| formula | space group | system | functional | remark | conduction band minimum below the vacuum level [eV] | expt. |
|---|---|---|---|---|---|---|
| MoSeTe | #164 | free-standing 2D crystal, 1 monolayer | r²SCAN | doubtful | 3.56 | - |
| Sr2MgB2O6 | C2/m | (100) surface, 4.0 Å film | GGA-PBE | - | 1.53 | - |
| BiSbSe$_2$Te | - | free-standing 2D crystal | PW91 | - | 4.73 | - |
| GaS | #187 | free-standing 2D crystal, 2-layer-thick film | PBE+D3(BJ) | - | 3.89 | - |
| sphalerite (ZnS) | - | (110) surface plane, 7.7 Å thick | DFT-LDA | - | 4.08 | electron affinity 3.8 eV ((110) face, photoemission ionisation energy minus band gap) |
| (100) t-VLaO$_4$ surface | - | 3.8 Å thick | WC | - | 3.27 | - |
| (110) cubic AlP surface | - | 7.8 Å thick | GGA-PBE | - | 4.35 | - |
| MoTe$_2$ | - | free-standing 2D crystal | GGA-PBE | - | 3.81 | - |
| (010) Al$_2$GaYN$_4$ surface | #12 | 7.7 Å thick | HSE | - | 4.03 | - |
| GeC | - | free-standing 2D crystal | r²SCAN | - | 2.65 | - |
| Bi3SbTe6 | Cm | sheet, 2 layers | HSEsol | - | 4.48 | - |
| GaInSSe | #160 | free-standing 2D crystal, 2-layer-thick film | DFT-LDA | doubtful | 5.08 | - |